Calculated properties

Q: What does DFT-PBEsol give for K3Mo2O7I (P63/mmc)?
A: The lattice parameter a is 6.096 Å and the unit cell dimension c is 15.70 Å.

Task: estimate the DFT-r2SCAN result for popovite (Cu5As2O10) (remark: doubtful).
Answer: lattice parameter a 5.129 Å, unit-cell edge length b 6.255 Å, unit cell dimension c 6.288 Å, density 5.315 g/cm3, average nearest-neighbor distance 1.774 Å and average distance between As and its 4 nearest neighbours 1.698 Å

Q: What does DFT-r2SCAN give for monoclinic ruthenium nickel silicide RuNiSi2 (P21)?
A: The lattice parameter a is 4.559 Å, the unit-cell edge length b is 4.611 Å and the unit cell dimension c is 4.565 Å.

Task: estimate the DFT-PBE result for Pb substituting for Ag in AgBS2 (I-42d) (25% Pb).
Answer: lattice parameter a 5.657 Å, unit cell dimension c 8.437 Å, average distance from the dopant site to its 4 nearest neighbors 2.883 Å and per-atom volume change ΔV/V0 2.799 %

Task: estimate the DFT-PBEsol result for a Fe substitutional on Pt (FePt) in trigonal intermetallic PtCo2Ni (P3m1) (dopant: Fe, 11.1%).
Answer: lattice parameter a 2.578 Å, unit cell dimension c 8.147 Å, average distance from the dopant site to its 12 nearest neighbors 2.578 Å and per-atom volume change ΔV/V0 -1.298 %

Experiment gives NbSn2 (Fddd) a = 5.626, b = 9.874, c = 19.116 Å (diffraction, on the paper's own axes) and a density of 8.08 g/cm³.
Task: estimate the DFT-PBEsol result for orthorhombic intermetallic NbSn2 (Fddd).
Answer: lattice parameter a 5.626 Å, unit-cell edge length b 9.812 Å, unit cell dimension c 19.06 Å, density 8.342 g/cm3, average nearest-neighbor distance 2.870 Å and shortest interatomic distance d_min 2.828 Å

Task: estimate the r²SCAN+D3(BJ) result for a Ta substitutional on Nb (TaNb) in monoclinic NbOI2 (C2) (dopant: Ta, 12.5%).
Answer: lattice parameter a 15.43 Å, unit-cell edge length b 3.889 Å, unit cell dimension c 7.525 Å, average distance from the dopant site to its 2 nearest neighbors 1.942 Å and per-atom volume change ΔV/V0 -0.191 %

Q: What does DFT-r2SCAN give for orthorhombic NbWCN (Pmma)?
A: The lattice parameter a is 5.548 Å, the unit-cell edge length b is 2.961 Å and the unit cell dimension c is 5.126 Å.

Task: estimate the DFT-PBE result for a Pb substitutional on In (PbIn) (next to 3 As and 1 P) in monoclinic ordered InP0.4As0.6 (Cm) (substituted fraction x = 1/15).
Answer: lattice parameter a 7.485 Å, unit-cell edge length b 21.68 Å, unit cell dimension c 4.330 Å, average distance from the dopant site to its 4 nearest neighbors 2.783 Å and per-atom volume change ΔV/V0 1.539 %

Task: estimate the DFT-PBE result for a F substitutional on N (FN) in tetragonal LaNiBN (P4/nmm) (dopant: F, 12.5%).
Answer: lattice parameter a 3.717 Å, unit cell dimension c 7.674 Å, average distance from the dopant atom to the nearest neighboring atom 2.403 Å and per-atom volume change ΔV/V0 1.156 %

Task: estimate the DFT-PBEsol result for monoclinic indium gallium aluminum phosphide In2Ga2AlP5 (Cm).
Answer: lattice parameter a 6.877 Å, unit-cell edge length b 3.971 Å and unit cell dimension c 16.44 Å

Q: What does DFT-PBEsol give for a Hf substitutional on Sc (HfSc) in rhombohedral scandium titanium carbide ScTiC2 (R-3m) (dopant: Hf, 14.3%)?
A: The lattice parameter a is 3.137 Å, the unit cell dimension c is 15.55 Å, the average distance from the dopant site to its 6 nearest neighbors is 2.265 Å and the per-atom volume change ΔV/V0 is -0.083 %.

Task: estimate the DFT-r2SCAN result for orthorhombic aluminum gallium nitride AlGa2N3 (Imm2).
Answer: lattice parameter a 3.151 Å, unit-cell edge length b 9.452 Å, unit cell dimension c 4.451 Å, density 5.221 g/cm3, average nearest-neighbor distance 1.907 Å and shortest interatomic distance d_min 1.885 Å

As measured, Al (Fm-3m) has a = 4.05 Å (298 K, 99.996% purity).
Q: What does DFT-PBE give for fcc Al?
A: The lattice parameter a is 4.039 Å.

Q: What does DFT-PBEsol give for a Bi substitutional on Sb (BiSb) in tetragonal cesium manganese antimonide CsMnSb (P4/nmm) (substituted fraction x = 1/8)?
A: The lattice parameter a is 4.593 Å, the unit cell dimension c is 9.097 Å, the average distance from the dopant site to its 4 nearest neighbors is 2.800 Å and the per-atom volume change ΔV/V0 is 0.716 %.

In experiments on AlAs (sphalerite, F-43m), the density is 3.732 g/cm³ (293 K, X-ray density).
Task: estimate the DFT-PBEsol result for wurtzite AlAs (P63mc).
Answer: lattice parameter a 4.008 Å, unit cell dimension c 6.587 Å, density 3.692 g/cm3, average nearest-neighbor distance 2.457 Å and average distance between As and its 4 nearest neighbours 2.460 Å

In experiments on MoSSe (P3m1), a = 3.25 Å (film, 1 layer, 13 K, STM height profile).
Q: What does PBE+D3(BJ) give for trigonal MoSSe (P3m1)?
A: The lattice parameter a is 3.210 Å and the unit cell dimension c is 24.77 Å.

Q: What does DFT-PBEsol give for an Au substitutional on Ni (AuNi) (next to 8 Ni and 4 Pt) in tetragonal intermetallic FePtNi6 (P4/mmm) (dopant: Au, 8.33%)?
A: The lattice parameter a is 3.646 Å, the unit cell dimension c is 6.978 Å, the average distance from the dopant site to its 12 nearest neighbors is 2.622 Å and the per-atom volume change ΔV/V0 is 4.146 %.

In the lab, Sb2O3 (Pccn) shows a = 4.912, b = 12.47, c = 5.415 Å (beta, orthorhombic valentinite, 300 K, powder neutron diffraction, on the paper's own axes) and a density of 5.67 g/cm³ (valentinite).
Q: What does DFT-PBEsol give for valentinite (Sb2O3)?
A: The lattice parameter a is 4.930 Å, the unit-cell edge length b is 12.35 Å, the unit cell dimension c is 5.408 Å, the density is 5.883 g/cm3, the average nearest-neighbor distance is 2.021 Å and the shortest interatomic distance d_min is 2.011 Å.

Q: What does DFT-PBEsol give for a Ga substitutional on Zn (GaZn) in hexagonal ZnS (dopant: Ga, 12.5%)?
A: The lattice parameter a is 3.823 Å, the unit cell dimension c is 6.243 Å, the average distance from the dopant site to its 4 nearest neighbors is 2.442 Å and the per-atom volume change ΔV/V0 is 2.848 %.

Q: What does DFT-PBEsol give for a (11-20)-oriented film of ordered Ga0.5Al0.5As (t_film ≈ 8 Å, surface ∥ parent {110}_cubic)?
A: The lattice parameter a is 6.964 Å, the unit-cell edge length b is 6.968 Å, the average nearest-neighbor distance is 2.438 Å and the out-of-plane distance between the outermost atoms is 6.538 Å.

Task: estimate the DFT-PBEsol result for Au4Al (R-3m).
Answer: lattice parameter a 2.980 Å and unit cell dimension c 32.65 Å

Q: What does DFT-PBEsol give for rhombohedral ordered Sn0.5Si0.5C (R3m)?
A: The lattice parameter a is 3.323 Å, the unit cell dimension c is 16.38 Å, the density is 5.435 g/cm3, the average nearest-neighbor distance is 1.951 Å and the shortest interatomic distance d_min is 1.853 Å.

Task: estimate the DFT-PBEsol result for a two-dimensional crystal of ordered PtSe1.75Te0.25.
Answer: lattice parameter a 3.765 Å, unit-cell edge length b 6.518 Å and out-of-plane distance between the outermost atoms 7.758 Å